Simulation summary

At the GW (G0W0 from PBE) level, hexagonal BN (at 4.5 GPa) shows a calculated band gap of 4.60 eV. In experiments on BN (hexagonal, P63/mmc) at ambient pressure, the band gap is 6.0 eV (direct).

According to HSE06 hybrid DFT, rhombohedral Mg1 O2 Zn1 (space group R3m, no. 160) has a calculated band gap of 3.27 eV. In the lab, Mg0.5Zn0.5O (alloy) shows a band gap of 4.5 eV (film).

According to DFT (PBEsol), cubic Ca1 Ge1 O6 Ti2 (space group Fm3̄m, no. 225) has a calculated band gap of 1.95 eV.

At the TPSS level, a free-standing 2D crystal of Ge2 S5 Sb2 shows a calculated band gap of 0.66 eV.

At the HSE06 hybrid DFT level, rhombohedral Fe1 La1 O6 Sb2 (space group R3, no. 146) shows a calculated band gap of 2.56 eV.

According to DFT (PBE), orthorhombic Bi1 K1 O6 Ti2 (space group Amm2, no. 38) (on the lattice of KBiHf2O6) has a calculated band gap of 2.38 eV. Experimentally, unstrained K0.5Bi0.5TiO3 (alloy, P4mm) has an optical gap of 3.01 eV (ceramic, direct, (αhν)^2 plot, UV-visible Tauc plot).

According to DFT (PBEsol), monoclinic Ag2 H2 O1 Se1 (space group Pm, no. 6) (+3% shear strain between [010] and [100]) (remark: doubtful: the gap is so narrow that the bands may be crossed or inverted) has a calculated band gap of 0.06 eV.

According to SCAN, tetragonal Al1 Ba2 O6 Ta1 (space group P4/mmm, no. 123) has a calculated band gap of 1.23 eV.

According to GW (G0W0 from PBE), orthorhombic O4 Si1 Sn1 (space group Cmmm, no. 65) (on the lattice of SnGeO4) has a calculated band gap of 2.81 eV.

At the r2SCAN+D3(BJ) level, cubic In1 Te1 (space group Fm3̄m, no. 225) (at 2 GPa) shows a calculated band gap of 0.00 eV. Measurements on In1 Te1 (I4/mcm) at ambient pressure find a band gap of 0.22 eV (polycrystal, optical absorption).

According to r2SCAN meta-GGA, β-GeTe has a calculated band gap of 0.15 eV. Measurements on GeTe (distorted rock salt, R3m) find a band gap of 0.6 eV.

According to HSEsol, trigonal Ge1 O4 Ti1 (space group P312, no. 149) (+0.5% biaxial strain in the (0001) plane) has a calculated band gap of 5.65 eV.

At the MS2 level, w-AlN (on the lattice of GaN) shows a calculated band gap of 3.52 eV. In experiments on unstrained AlN (adamantine, P63mc), the band gap is 6.2 eV (300 K).

At the PBE+D3(BJ) level, hexagonal Mo1 S8 Ta1 W2 (space group P6̄m2, no. 187) shows a calculated band gap of 0.00 eV.

At the vdW-DF level, ZnRuP2 (space group R3m) (on the lattice of CdRuP2) shows a calculated band gap of 0.00 eV.

At the DFT (PBE) level, tetragonal Cu3 Sb1 Se4 (space group I4̄2m, no. 121) (+3% biaxial strain in the (001) plane, other dimensions held) shows a calculated band gap of 0.00 eV. As measured, unstrained Cu3 Sb1 Se4 (I-42m) has a band gap of 0.31 eV.

According to DFT (PBEsol), rhombohedral C1 K1 N1 O1 (space group R3m, no. 160) has a calculated band gap of 4.43 eV.

At the GW (G0W0 from PBE) level, rhombohedral Bi1 Na1 S2 (space group R3̄m, no. 166) (+2.25% biaxial strain in the (0001) plane) shows a calculated band gap of 1.95 eV. In the lab, Bi1 Na1 S2 (alloy, Fm-3m) shows a band gap of 1.4 eV (nanostructure, optical absorption).

At the DFT (PBEsol) level, rhombohedral K1 O3 Pd2 (space group R3̄m, no. 166) (-1% biaxial strain in the (0001) plane) shows a calculated band gap of 0.25 eV.

According to PBE0@PBE, BaH2 (space group Pnma) has a calculated band gap of 4.41 eV.

At the DFT-LDA level, Fe4Co3Ni (space group Cmmm) (-1.5% biaxial strain in the (001) plane, other dimensions held) shows a calculated band gap of 0.00 eV.

At the DFT (PBE) level, FeSeS (space group Pmn21) (-2.4% biaxial strain in the (100) plane) shows a calculated band gap of 0.81 eV.

At the DFT (PBE) level, trigonal S1 Se3 Sn1 Zr1 (space group P3m1, no. 156) (+1% biaxial strain in the (0001) plane) shows a calculated band gap of 0.38 eV.

According to DFT (PBEsol), PdCoGaAl (space group P4mm) has a calculated band gap of 0.00 eV.

According to PW91, ZrVSiGe (space group Pmm2) (at 10 GPa) has a calculated band gap of 0.00 eV.

According to revPBE, orthorhombic Hf1 N6 Zr5 (space group Pmmm, no. 47) has a calculated band gap of 0.00 eV.

At the PBE+D3(BJ) level, cinnabar-type HgSe (space group P3221) shows a calculated band gap of 0.64 eV. As measured, HgSe (F-43m) has a band gap of 0.0 eV (zero-gap material).

At the DFT (PBE) level, rhombohedral Al1 Ga2 In1 S6 (space group R3, no. 146) shows a calculated band gap of 0.96 eV.

At the HSE06@PBE level, trigonal S1 Se3 W2 (space group P3m1, no. 156) shows a calculated band gap of 1.22 eV.

At the LAK level, CrTiCN (space group Cm) (+3.6% uniaxial strain along [010], other dimensions held) shows a calculated band gap of 0.00 eV.

According to GW (G0W0 from PBE), trigonal Al2 Cd1 Hf1 O6 (space group P3̄m1, no. 164) (+3% biaxial strain in the (0001) plane) has a calculated band gap of 3.31 eV.

At the LDA+SOC level, Li2ZrTeO6 (space group R3) (+1.6% biaxial strain in the (0001) plane) shows a calculated band gap of 3.07 eV. In experiments on unstrained Li2ZrTeO6 (R3), the band gap is 4.06 eV.